Computed values

r²SCAN predicts that Pb₂ZrSnO₆ (P4mm, tetragonal) has a harmonic mean of the directional hole effective masses of 0.705 m_0.
revPBE gives RuPtCu2Al8 (C2) an electronic DOS in a window of about ±0.4 eV centered on the Fermi energy of 0.451 states/eV per atom.
GW (G0W0 from PBE) gives SnGeTi₂O₈ (P3, trigonal) a calculated band gap of 5.99 eV.
GFN1-xTB (tight binding) gives SnSi₃C₄ (P4̄3m, cubic) (at a pressure of 4 GPa) a volume of 11.5 A^3/atom.
GGA-PBEsol gives Ag₃AuCu₂Sn₂ (Amm2, orthorhombic) a distance from Cu to its farthest first-shell neighbor of 3.281 angstrom.
PET-OMat-S (machine-learned potential) predicts that Sc₇InN₈ (R3̄m, rhombohedral) has a lowest ω_opt(Γ) (< 0 if imaginary) of 72.59 cm^-1.
GGA-PBEsol gives SrZrNi₁₀ (P6/mmm, hexagonal) (remark: doubtful: it includes the strain energy of another functional's geometry) a ΔHf of -0.09 eV/atom.
PET-OMat-S (machine-learned potential) gives Al3InN4 (Pm-3m) a volume of 9.8 A^3/atom.
GGA-PBE predicts that TaAs (P6̄m2, hexagonal) has a volume of 17.6 A^3/atom.
rev-vdW-DF2 gives WZrSe₂Te₂ (P3m1, trigonal) a ΔHf of -0.61 eV/atom.
In the lab, SiO2 (P3121) shows a volume of 12.56 Å³/atom (diffraction). PW91 predicts that SiO₂ (P3₁21, trigonal) has a volume of 13.4 A^3/atom.
GGA-PBE predicts that antiperovskite La₃AlC has a bulk elastic modulus of 56 GPa.
GGA-PBEsol gives cubic SrF₂ (Fm3̄m, cubic) ((110) in-plane biaxial strain of -2%) an E_strain of 5.896 meV/atom and an average in-plane stress (tensile positive) of -2.705 GPa.
SCAN predicts that HfV₃O₈ (P2/m, monoclinic) has an electronic DOS in a window of about ±0.4 eV centered on the Fermi energy of 0.307 states/eV per atom, a spin polarization near the Fermi level of 99.88 % and a highest spin moment of any atom of 1.159 μB.
r²SCAN predicts that Mg₂PtPd (Fm3̄m, cubic) ([111] axis strained uniaxially by -1%) has a volume of 15.4 A^3/atom.
GGA-PBE predicts that CdMn₃Te₄ (P3̄m1, trigonal) (at a pressure of 1.5 GPa) has a volume change of -2.847 %.
PBE+D3(BJ) gives CsRbPb₂Br₆ (P4/mmm, tetragonal) an electron effective mass m* of 0.20 m_0.
PET-OMat-S (machine-learned potential) predicts that Au₆STeCl₂ (C2, monoclinic) (remark: without LO-TO splitting) has an ω_max(Γ) of 256 cm^-1.
Experiment gives Fe3Co (phase not stated) a saturation moment per atom of 2.5 μB (approximate peak value of Fe-Co alloys near this composition). LDA predicts that Fe₃Co (Cmmm, orthorhombic) has a total magnetic moment per atom of 1.97 μ_B/atom.
GW (G0W0 from PBE) predicts that Cs₂NaI₃ (P3̄m1, trigonal) has a calculated band gap of 5.57 eV.
GGA-PBEsol predicts that GaScSi₂O₇ (C2, monoclinic) has a volume of 10.9 A^3/atom.
GGA-PBEsol predicts that MnSnNSb (P3m1, trigonal) (remark: doubtful) has an electronic DOS in a window of about ±0.2 eV centered on the Fermi energy of 0.332 states/eV per atom and a spin polarization near the Fermi level of 13.50 %.
GGA-PBEsol gives TiTa₂Co₉ (P4/mmm, tetragonal) (at a pressure of 7.5 GPa) a volume of 11.0 A^3/atom.
GGA-PBE predicts that RuCo₂Si₆ (P3̄m1, trigonal) ([0001] axis strained uniaxially by -1.5%) has an electronic DOS in a window of about ±0.2 eV centered on the Fermi energy of 0.367 states/eV per atom.
LDA gives Al₃AsSb₂ (P3m1, trigonal) a lowest ω_opt(Γ) (< 0 if imaginary) of 48.48 cm^-1.
HSE predicts that Mg₇S₆Se (Imm2, orthorhombic) has a calculated direct band gap of 3.988 eV.
PBE0@PBE gives Hg₂BrI (I4mm, tetragonal) a calculated band gap of 2.81 eV.
r²SCAN predicts that KCrBi₂O₇ (C2, monoclinic) (remark: doubtful: it includes the strain energy of another functional's geometry) has a ΔHf of -1.27 eV/atom.
r²SCAN predicts that a freestanding sheet of ZrNCl (in-plane strain: +1.2%, biaxial) has a CBM depth below vacuum of 4.65 eV.
PBEsol+D3(BJ) predicts that a freestanding sheet of Bi₂Te₂Se (in-plane strain: +0.8%, biaxial) has a calculated direct band gap of 1.188 eV.
MACE-MPA-0 (machine-learned potential) predicts that TaNbSe₅ (Cm, monoclinic) ([001] axis strained uniaxially by +3%) has a volume of 34.8 A^3/atom.
GGA-PBEsol gives PbZn2N2 (P-3m1) a lowest ω_opt(Γ) (< 0 if imaginary) of -42.36 cm^-1.